DFT results

formula & symmetry & system & theory & average volume per atom [Å³/atom] & observed \\
\hline
D022 TiAl$_{3}$ & - & under 4.5 GPa pressure & PET-OMAD-S (machine-learned potential) & 15.0 & - \\
rhombohedral ScInY$_{2}$O$_{6}$ & R3 & (10$\bar{1}$0) plane strained biaxially by -1% & PET-OMat-S (machine-learned potential) & 13.4 & - \\
fluorite-type AuIn$_{2}$ & - & - & DFT (LDA) & 22.5 & volume = 22.91 Å³/atom (diffraction) \\
tetragonal ordered Zr$_{0.5}$Hf$_{0.5}$O$_{2}$ & P$\bar{4}$m2 & - & DFT-PBE & 11.4 & - \\
wurtzite MgTe & P63mc & -1.5% biaxial strain in the (10-10) plane & DFT-PBE & 33.9 & unstrained MgTe (P63mc): volume = 32.42 Å³/atom (diffraction) \\
orthorhombic Pb$_{11}$Bi & Pmm2 & - & DFT-PBEsol & 29.8 & - \\
trigonal ordered In$_{0.5}$Ga$_{0.5}$Sb & P3m1 & uniaxial [11$\bar{2}$0] strain of -1% & PBE+D3 & 32.7 & - \\
tetragonal ZnCl$_{2}$ & I$\bar{4}$2d & - & MACE-MPA-0 (machine-learned potential) & 29.7 & ZnCl2 (P21/c): volume = 25.10 Å³/atom (diffraction) \\
tetragonal PbSnO$_{2}$ & P4/nmm & (001) plane strained biaxially by +1.6% & PBE+D3(BJ) & 19.3 & - \\
rhombohedral Al$_{4}$Ga$_{3}$As$_{7}$ & R3m & R3m chemical order, 43% hetero-pairs & DFT-PBE & 23.6 & - \\
B2 AgCd & - & - & PET-MAD-S 1.6 (machine-learned potential) & 18.8 & volume = 18.46 Å³/atom (diffraction) \\
Hf₅MoCN₅ & P3m1, trigonal & at 8 GPa & MACE-MPA-0 (machine-learned potential) & 11.3 & - \\
cubic Pt$_{7}$Au & Fm$\bar{3}$m & - & EAM (force field) & 15.3 & - \\
hexagonal ordered AlSe$_{0.5}$S$_{0.5}$ & P$\bar{6}$m2 & - & r2SCAN+rVV10 & 23.4 & - \\
monoclinic ordered InAl$_{0.5}$Ga$_{0.5}$O$_{3}$ & Cm & - & MACE-MPA-0+D3(BJ) (machine-learned potential) & 11.9 & - \\
NaBaZrBiO6 & I-4m2 & - & MACE-MPA-0+D3(BJ) (machine-learned potential) & 14.8 & - \\
tetragonal ordered GeS$_{0.5}$Te$_{0.5}$ & P4/nmm & under 3 GPa pressure & PET-MAD-S 1.6 (machine-learned potential) & 22.6 & - \\
monoclinic ordered Ge$_{0.5}$Si$_{2.5}$N$_{4}$ & Pm & (001) plane strained biaxially by -1.5% & GFN1-xTB (tight binding) & 11.4 & - \\
orthorhombic Ge$_{5}$Si & Imm2 & - & DFT-PBEsol & 22.4 & - \\
orthorhombic RuCo$_{2}$NiSi$_{8}$ & Pmmm & - & GFN1-xTB (tight binding) & 14.6 & - \\
triclinic LiMnO$_{2}$ & P$\bar{1}$ & - & DFT-PBE & 9.5 & LiMnO2 (Pmmn): volume = 9.17 Å³/atom (diffraction) \\
hexagonal Co$_{2}$AgAu & P$\bar{6}$m2 & - & EAM (force field) & 14.2 & - \\
MgInAlO4 & R3m & at 6 GPa & DFT-PBEsol & 10.8 & - \\
monoclinic CdHfO$_{3}$ & Cm & - & DFT-PBE & 12.9 & - \\